Simulation summary

InAl₂P₂N in #44 by DFT-r2SCAN => shear modulus (Hill average) 55.36 GPa, Young's modulus (Hill average) 141.1 GPa, Poisson's ratio (Hill average) 0.274, Vickers hardness (empirical estimate) 8.360 GPa, longitudinal speed of sound in a polycrystal 6.925 km/s
CsBaP in #129 by PET-OMat-S+D3(BJ) (machine-learned potential) => shear modulus (Hill average) 7.29 GPa, Young's modulus (Hill average) 19.39 GPa, elastic constant C11 28.48 GPa, elastic constant C12 21.13 GPa, elastic constant C13 9.47 GPa, elastic constant C33 35.01 GPa
YGaN₂ in #10, at the lattice parameters of ScGaN₂ by r2SCAN0 => calculated band gap 3.10 eV
Hf₃Co₂Cu in #123 by DFT-PBEsol => lowest optical phonon at the zone centre (negative if imaginary) 49.95 cm⁻¹
Zr3WSSe7 in Pm by r2SCAN+rVV10 => volume 23.9 Å³/atom
aluminium arsenate in #216 by DFT-HSE06 => lowest optical phonon at the zone centre (negative if imaginary) -108.3 cm⁻¹
Hg2CdTe3 in Imm2 by DFT-r2SCAN => density 7.005 g/cm³, mean distance to the nearest neighbour 2.841 Å, lattice constant a 4.650 Å, lattice constant b 13.93 Å, lattice constant c 6.559 Å, mean distance from the Cd site to its 4 nearest neighbours 2.839 Å
HfTiSe2Te2 in P3m1 by DFT-r2SCAN => density of states within about 0.2 eV of the Fermi level 0.268 states/eV per atom
MgHg₂BeZn₂S₆ in #8 by r2SCAN+rVV10 => mean electron mass 0.21 m_e
D0a TiCu₃, [010] axis strained uniaxially by -2% by PET-OMAD-S (machine-learned potential) => volume 12.3 Å³/atom
VMoN2 in P-3m1 by DFT-PBEsol => resistivity from phonons at 300 K (in the basal plane) 15.24 μΩ cm, resistivity from phonons at 300 K (along c) 20.23 μΩ cm, electron-phonon coupling constant λ 0.656, electrons' mean free path at 300 K 4.617 nm
CdGa2Se4 in P-42m by r2SCAN+D3(BJ) => volume 25.6 Å³/atom; vs measured: CdGa2Se4 (I-4): volume 25.28 Å³/atom (diffraction)
Cd₂Hg₄STe₅ in #156, uniaxially strained by +1.5% along [1-100], zero transverse strain by DFT-r2SCAN => lowest optical phonon at the zone centre (negative if imaginary) 12.02 cm⁻¹
Pt₃Ni₂Au in #123, under 7.5 GPa by DFT (LDA) => density of states within about 0.2 eV of the Fermi level 1.503 states/eV per atom, spin polarisation near the Fermi level -13.97 %, largest spin moment on one atom 0.390 μB
Ba₄SeS₂Te in #47, uniaxially strained by +1.5% along [001], zero transverse strain by MACE-MPA-0 (machine-learned potential) => energy relative to the unstrained cell 1.752 meV/atom, uniaxial stress, positive in tension 0.987 GPa
SrSnP₂O₈ in #12 by mBEEF => calculated band gap 4.61 eV; vs measured: SrSnP2O8 (phase not stated): optical gap 3.76 eV (UV absorption edge, UV-Vis absorption)